DFT results

PBEsol predicts that Cu6GaSn in No. 25 has a mean atomic volume of 13.0 A^3/atom.
PBE predicts that Ta3W3C5 in Cm has a density of states N(E) averaged over approximately E_F ± 0.4 eV of 0.389 states/eV per atom.
vdW-DF-cx predicts that cubic Sr2CaWO6 (under an applied pressure of 2 GPa) has a mean atomic volume of 13.8 A^3/atom. Experiment gives Sr2CaWO6 (P21/c) at ambient pressure a volume of 13.84 Å³/atom (293 K, diffraction).
PBEsol gives NbMoN2 in P-6m2 (+2% biaxial strain in the (0001) plane, other dimensions held) a density of states N(E) averaged over approximately E_F ± 0.2 eV of 0.460 states/eV per atom, a mean carrier speed at the Fermi energy of 3.884 10⁵ m/s, a ΔE vs. the undeformed cell of 20.11 meV per atom and a mean in-plane stress (negative in compression) of 15.43 GPa.
MACE-MPA-0 (machine-learned potential) gives MnFe2Ni5 in No. 21 a lowest Γ-point phonon frequency excluding acoustic modes (imaginary reported as negative) of 119.9 cm^-1.
PET-MAD-S 1.6 (machine-learned potential) gives rutile HfO2 in P42/mnm a Hill-averaged shear modulus G_H of 108.7 GPa, a VRH-averaged elastic modulus E of 280.6 GPa, a stiffness matrix element C11 of 283.5 GPa, a stiffness matrix element C12 of 192.5 GPa, a stiffness matrix element C13 of 156.0 GPa and a stiffness matrix element C33 of 461.2 GPa. In the lab, HfO2 (P21/c) shows a shear modulus of 109.2 GPa (powder, sonic resonance at room temperature). In the lab, HfO2 (monoclinic, P21/c) shows a Young's modulus of 240 GPa (298 K).
PBEsol predicts that an ultrathin sheet of TiMo2Se6 (using the TiMo2S6 cell parameters) has a WF of 5.00 eV.
r²SCAN predicts that Ta3NbC4 in P-6m2 has a mean atomic volume of 13.1 A^3/atom.
Stillinger-Weber (force field) gives Cd2Zn2S3Se in R3m a stiffness matrix element C44 of 30.97 GPa, a Poisson's ratio (Voigt–Reuss–Hill average) of 0.296, an isotropic aggregate V_P of 5.037 km s⁻¹, an aggregate shear-wave velocity V_S of 2.709 km s⁻¹ and a θ_D from the mean sound velocity of 317.6 K.
PBE predicts that Ge2InSbTe5 in Cm has a shortest Ge–neighbor distance in the first coordination shell of 2.741 Å and a longest Ge–X distance (X = first-shell neighbor) of 3.416 Å.
LDA predicts that TiSi in Cmmm (-1% biaxial strain in the (001) plane) has a density of states N(E) averaged over approximately E_F ± 0.2 eV of 0.506 states/eV per atom, a ΔE vs. the undeformed cell of 1.735 meV per atom and a mean in-plane stress (negative in compression) of -2.221 GPa.
PET-MAD-S 1.6 (machine-learned potential) predicts that Pb5C4Ge in No. 160 has an enthalpy of formation of 1.26 eV atom⁻¹.
PBEsol gives Hf2Ti3SiCN3 in No. 44 (under an applied pressure of 3 GPa) a mean atomic volume of 12.3 A^3/atom.
r²SCAN predicts that PbCdS2 in No. 123 (under an applied pressure of 1.5 GPa) has a calculated bandgap energy of 0.00 eV.
HSE06 predicts that Cd2SeSO8 in No. 38 has a calculated direct band gap of 4.516 eV.
r²SCAN predicts that BaFe2TiO6 in No. 146 (+1% [0001] uniaxial strain) has an a of 5.331 Å, a cell length c of 14.44 Å, a mass density of 5.507 g/cm^3, a mean nearest-neighbour (NN) spacing of 2.013 Å, a shortest O–neighbor distance in the first coordination shell of 1.922 Å and a longest O–X distance (X = first-shell neighbor) of 2.197 Å.